According to HSE06@PBE, BaCaZr2O6 (Imm2) (+3% shear strain between [001] and [010]) has a calculated direct gap E$_{g}$,dir of 5.603 eV.
At the GGA-PBE level, MgCu$_{2}$O$_{4}$ (I4$_{1}$/a) shows a calculated direct gap E$_{g}$,dir of 0.629 eV.
At the GW (G₀W₀@LDA) level, zinc-blende InP (F-43m) (-1% biaxial strain in the (001) plane) shows a calculated direct gap E$_{g}$,dir of 1.017 eV. Measurements on unstrained InP (F-43m) find a band gap of 1.35 eV (300 K).
According to SCAN, ordered Cd$_{0.75}$Hg$_{0.25}$S (P3m1) has a calculated direct gap E$_{g}$,dir of 0.861 eV.
According to HSE06@PBE, lime (CaO) (at 8 GPa) has a calculated direct gap E$_{g}$,dir of 5.991 eV. Experimentally, CaO (Fm-3m) at ambient pressure has a smallest direct gap of 7.08 eV (assigned to Γ though others put the least direct gap at X, at an unstated temperature).
According to GW (G₀W₀@PBE), KTaO3 (Pm-3m) has a calculated direct gap E$_{g}$,dir of 3.864 eV. When it is measured, the smallest direct gap is 4.15 eV (295 K, spectroscopic ellipsometry).
At the HSE06@PBE level, Ge3N4 (P31c) (at 8 GPa) shows a calculated direct gap E$_{g}$,dir of 4.198 eV.
According to r2SCAN+SOC, LaCN (C2/m) has a calculated direct gap E$_{g}$,dir of 0.776 eV.
According to r²SCAN, zinc-blende GaSb has a calculated direct gap E$_{g}$,dir of 0.381 eV. Experiment gives it a band gap of 0.72 eV (zinc blende, 300 K, optical absorption).
At the LDA level, Y$_{2}$InAlN$_{4}$ (P3m1) shows a calculated direct gap E$_{g}$,dir of 1.331 eV.
According to HSE06@PBE, Sn$_{2}$SiGeO$_{8}$ (Cmmm) has a calculated direct gap E$_{g}$,dir of 3.314 eV.
At the HSE06@PBE level, a 2D sheet of Al$_{2}$NCl shows a calculated direct gap E$_{g}$,dir of 3.542 eV.